Computed values

| crystal | space group | case | method | remark | result | observed |
|---|---|---|---|---|---|---|
| CdSbO$_{2}$Cl | #12 | - | r2SCAN | - | electron band mass 0.59 m_0 | - |
| copper zinc germanium selenide (Cu$_{2}$ZnGeSe$_{4}$) | #40 | - | PET-MAD-S 1.6 (machine-learned potential) | - | V/N 21.8 A^3/atom | Cu2ZnGeSe4 (I-42m): volume 21.73 Å³/atom (diffraction) |
| AuSrO$_{2}$ | #12 | uniaxially strained by -0.5% along [010] | r2SCAN | - | electron band mass 0.54 m_0 | - |
| VTi$_{2}$HfO$_{8}$ | #21 | - | LDA | - | density of states within about 0.4 eV of the Fermi energy 0.343 states/eV per atom; spin polarization near the Fermi level 80.22 %; largest atomic spin magnetic moment 0.708 μ_B | - |
| C3Cl3N3 | C2/c | at 2 GPa | rVV10 | - | directionally averaged hole effective mass (harmonic mean) 1.433 m_0 | - |
| Mg2NiS4 | Imma | - | BEEF-vdW | - | V/N 19.5 A^3/atom | - |
| PdBaS$_{2}$ | #63 | - | LDA | - | theoretical energy gap 0.36 eV | - |
| Mn$_{2}$Pd$_{5}$Sb | #139 | - | PET-OMat-S (machine-learned potential) | not the ground state; without LO-TO splitting | top zone-centre optical mode 234 cm-1 | - |
| Tl$_{3}$ZnAsSe$_{4}$ | #1 | - | PET-MAD-S 1.6+D3(BJ) (machine-learned potential) | - | E$_{f}$ -0.31 eV atom⁻¹ | - |
| Zr$_{3}$S$_{2}$Se$_{2}$Te$_{2}$ | #156 | - | r2SCAN+D3(BJ) | - | D$_{calc}$ 5.266 g cm⁻³; mean nearest-neighbour (NN) spacing 2.679 Å; lattice parameter a 3.804 Å; c-axis length 18.90 Å; average distance from the Zr site to its 6 nearest neighbors 2.720 Å | - |
| GaFeInF$_{6}$ | #5 | UUDD spin arrangement | r2SCAN | - | magnetic moment 0.00 Bohr magnetons per atom | - |
| NiCo$_{2}$MoSi$_{5}$ | #8 | uniaxially strained by +1% along [001] | r2SCAN | - | density of states within about 0.2 eV of the Fermi energy 0.113 states/eV per atom; total energy per atom referenced to zero strain 1.023 meV/atom; stress along the uniaxial loading direction (positive for tension) 2.425 GPa | - |
| ordered Sc$_{4}$Pt$_{2}$CuZn$_{0.5}$Cd$_{0.5}$ | #10 | - | r2SCAN | - | V/N 18.0 A^3/atom | - |
| LuCo₂As₂ | I4/mmm | - | SevenNet-l3i5 (machine-learned potential) | - | V/N 15.7 A^3/atom | - |
| Ni$_{3}$PdPtFe$_{5}$ | #99 | - | N12 | - | V/N 11.9 A^3/atom | - |
| TlSb$_{2}$ | #191 | - | PBEsol | - | V/N 27.4 A^3/atom | - |
| Ni$_{5}$CoSi$_{3}$ | #119 | - | rev-vdW-DF2 | doubtful: it includes the strain energy of another functional's geometry | E$_{f}$ -0.38 eV atom⁻¹ | - |
| Mo2WIn3O12 | C2/m | - | mTASK | - | largest atomic spin magnetic moment 0.986 μ_B | - |
| Hf2CoNiSi2Ge2 | P1 | P1 order with 38% unlike pairs | HSE06 | doubtful: it includes the strain energy of another functional's geometry | relative energy vs. the Pm ordering with 75% heteroatomic pairs -5.722 meV/atom | - |
| manganese monosilicide (MnSi) | #221 | - | r2SCAN | - | V/N 10.6 A^3/atom | MnSi (P213): volume 11.82 Å³/atom (diffraction) |
| Zn$_{2}$Cd$_{3}$MgO$_{6}$ | #8 | - | MACE-MPA-0 (machine-learned potential) | - | V/N 14.5 A^3/atom | - |
| RbIn2TiCl6 | R3 | +1.5% biaxial strain in the (0001) plane | HSE06 | - | magnetic moment 0.10 Bohr magnetons per atom | - |
| 4H-silicon carbide | - | [1$\bar{1}$00]–[0001] shear strain: +3.6% | r2SCAN | - | electron band mass 0.35 m_0 | unstrained SiC (4H, P63mc): electron mass 0.36 m_e (conductivity) |
| Pb₂CuWO₆ | C2/m | - | r2SCAN | - | E$_{f}$ -1.60 eV atom⁻¹ | - |
| CdHg$_{2}$La | #225 | - | LDA | - | longitudinal wave velocity of the polycrystalline aggregate 3.016 km/s; shear sound speed (polycrystalline) 1.348 km/s; Debye temperature Θ$_{D}$ from the average sound velocity 157.6 K | - |
| Sc2PdGa2 | Amm2 | on the lattice of Sc2NiGa2 | AM05 | - | density of states within about 0.2 eV of the Fermi energy 0.692 states/eV per atom | - |
| magnesium gallate (MgGa$_{2}$O$_{4}$) | #62 | - | r2SCAN | - | electron band mass 0.28 m_0 | - |
| MnZnBaO$_{4}$ | #42 | - | PET-OMat-S (machine-learned potential) | - | maximum zone-centre vibrational frequency of the computational cell 646.0 cm-1 | - |
| ordered Cd$_{0.2}$Zn$_{0.8}$O | #71 | uniaxially strained by +1.5% along [010] | PBEsol | - | V/N 10.5 A^3/atom | - |
| Cd$_{3}$AuSr$_{2}$ | #44 | - | PBEsol | - | density of states within about 0.2 eV of the Fermi energy 0.683 states/eV per atom | - |
| Ga$_{2}$AgAu | #63 | at the lattice parameters of AuZnGa$_{2}$ | r2SCAN | - | density of states within about 0.2 eV of the Fermi energy 0.293 states/eV per atom | - |
| MoZr$_{4}$N$_{4}$ | #87 | - | SOGGA | - | theoretical energy gap 0.00 eV | - |